| compound | symmetry | method | elastic stiffness constant C$_{33}$ [GPa] | elastic stiffness constant C$_{44}$ [GPa] | elastic stiffness constant C$_{66}$ [GPa] | measured |
|---|---|---|---|---|---|---|
| tetragonal WSi2 | I4/mmm | AM05 | 578 | 218 | 220 | C33 = 552.3 GPa, C44 = 211.6 GPa, C66 = 217.5 GPa |
| perovskite sodium magnesium fluoride | #62 | RPBE | 106 | 36.6 | 38.5 | - |
| rock-salt SrTe | Fm-3m | BLYP | 64.6 | 15.6 | 15.6 | - |
| LiLuF$_{4}$ (lithium lutetium fluoride) | #88 | BEEF-vdW | 146 | 37.6 | 27.2 | - |
| orthorhombic gadolinium orthoferrite | - | rev-vdW-DF2 | 261 | 80.0 | 104 | - |
| filled skutterudite PrFe$_{4}$P$_{12}$ | - | rev-vdW-DF2 | 331 | 115 | 115 | - |
| β-Ga2O3 | C2/m | HSE06+D3 | 365 | 58.1 | 100 | - |
| PbCrO$_{4}$ (lead chromate) | #14 | r2SCAN0 | 62.6 | 27.9 | 17.8 | - |
| magnesium metasilicate ilmenite | - | AM05 | 344 | 99.0 | 145 | C33 = 382 GPa (ilmenite structure, 298 K), C44 = 104 GPa (single crystal, Brillouin spectroscopy at room conditions), C66 = 152 GPa (ilmenite, single crystal) |
| dhcp lanthanum | - | r2SCANh | 44.0 | 10.7 | 11.9 | - |
| Ti2GeC MAX phase | P63/mmc | AM05 | 312 | 132 | 114 | - |
| filled skutterudite CeFe4P12 | Im-3 | B3LYP | 317 | 125 | 125 | - |
| hexagonal holmium manganite | #185 | vdW-DF-cx | 338 | 93.6 | 54.6 | - |
| alpha-Zr | P63/mmc | rev-vdW-DF2 | 169 | 23.0 | 39.6 | C33 = 164.9 GPa (single crystal, 300 K), C44 = 32 GPa (hexagonal, single crystal, 293 K), C66 = 35.3 GPa (α, single crystal, 298 K) |
| β-alumina (NaAl$_{11}$O$_{17}$) | - | PBE0 | 276 | 41.6 | 105 | C33 = 245 GPa (beta alumina, single crystal, inelastic neutron scattering), C44 = 45 GPa (beta alumina, single crystal, optical interferometry), C66 = 108 GPa (beta alumina, single crystal, optical interferometry) |
| hcp terbium | - | r2SCAN meta-GGA | 83.0 | 25.4 | 26.8 | C33 = 74.39 GPa (α, close-packed hexagonal, single crystal, 300 K), C44 = 21.8 GPa (single crystal) |
| cadmoselite (cadmium selenide) | - | rVV10 | 73.4 | 10.8 | 12.0 | C33 = 83.55 GPa (hexagonal, single crystal, 298 K), C44 = 13.2 GPa (at room temperature, on a single crystal), C66 = 14 GPa (hexagonal, class 6mm) |
| zinc-blende AlAs | F-43m | DFT-LDA | 112 | 53.8 | 53.8 | C44 = 57.2 GPa (zinc blende, 300 K) |
| Ta (tantalum) | #229 | revPBE+D3 | 290 | 87.5 | 87.5 | C44 = 82.6 GPa (cubic, single crystal, 298 K) |
| orthorhombic OsB2 | Pmmn | vdW-DF3-opt2 | 765 | 195 | 192 | - |
| Ca$_{5}$(PO$_{4}$)$_{3}$F (calcium fluoride phosphate) | #176 | HSE06 hybrid DFT | 181 | 34.5 | 49.3 | C33 = 177 GPa (fluorapatite, 298 K), C44 = 44.3 GPa (apatite), C66 = 49.5 GPa (fluorapatite, sonic velocity) |
| Au (gold) | - | r2SCAN+D4 | 178 | 29.5 | 29.5 | C44 = 42 GPa (fcc, 298 K) |
| rock-salt YbS | Fm-3m | PBE0 | 142 | 36.1 | 36.1 | - |
| theta-CuAl2 | I4/mcm | r2SCANh | 221 | 15.7 | 56.6 | - |
| half-Heusler TiNiSn | F-43m | r2SCAN0 | 268 | 80.8 | 80.8 | - |
| thiospinel zinc thiochromite | - | optB86b-vdW | 135 | 45.1 | 45.1 | - |
| aluminate sodalite Ca$_{4}$Al$_{6}$WO$_{16}$ | #217 | BEEF-vdW | 107 | 52.6 | 52.6 | - |
| Zr$_{2}$InC MAX phase | - | r2SCAN+rVV10 | 239 | 81.4 | 101 | - |
| rock-salt calcium selenide | - | BLYP | 92.4 | 27.7 | 27.7 | - |
| cubic yttrium oxide | - | r2SCAN+D3 | 225 | 75.1 | 75.1 | C44 = 67 GPa (cubic, single crystal, 298 K) |
| barite-type barium chromate | - | revPBE+D3 | 89.6 | 0.5 | 13.2 | - |
| rock-salt potassium fluoride | - | HSEsol | 74.1 | 14.0 | 14.0 | C44 = 12.5 GPa (single crystal, 300 K) |